Cr2VF6 (P21/c, no. 14) | r²SCAN+U | magnetic moment per atom: 0.56 μB/atom
B3O3N (R32, no. 155) | DFT (r2SCAN) | enthalpy of formation: -2.12 eV atom⁻¹
Ag2GeS3 (Cmc21, no. 36) | DFT (r2SCAN) | calculated VBM–CBM gap: 0.94 eV; vs measured: optical gap 2.04 eV (extrapolated as for an indirect gap, at an unstated temperature, by diffuse reflectance, on a polycrystalline sample)
Rb2PbO3 (Cmcm) | DFT (PBE) | magnetic moment per atom: 0.00 μB/atom
Lu3Ir4Ge4 (Immm, no. 71) | DFT (r2SCAN) | mass density: 13.77 g/cc | energy relative to competing phases: 113 meV per atom | cohesive energy per atom: 6.02 eV atom⁻¹ | density of states at the Fermi level: 0.42 per eV per atom
Mn2VO5 (C2/c, no. 15) | PBE+U (remark: the magnetic order is undecided) | magnetic moment per atom: 0.00 μB/atom
LiFe2F6 (P1, no. 1) | r²SCAN+U | volume: 11.8 A^3/atom; vs measured: LiFe2F6 (P42nm): volume 11.34 Å³/atom (diffraction)
Cs7Mn2F11 (I4/mmm) | r²SCAN+U | enthalpy of formation: -2.96 eV atom⁻¹
sulvanite Cu3VS4 (P-43m) | diffusion Monte Carlo on cohesion (with LDA's fixed nodes) | DMC cohesive energy: 3.72 eV atom⁻¹
Na2CuNiF6 (P21/c, no. 14) | r²SCAN+U | enthalpy of formation: -2.47 eV atom⁻¹
Ba4MnO5 (Pmmn, no. 59) | r²SCAN+U | enthalpy of formation: -2.67 eV atom⁻¹
Fe4Co2SiP (P-4m2, no. 115) | r²SCAN+rVV10 | mass density: 7.82 g/cc | energy relative to competing phases: 69 meV per atom | cohesive energy per atom: 5.04 eV atom⁻¹ | density of states at the Fermi level: 0.23 per eV per atom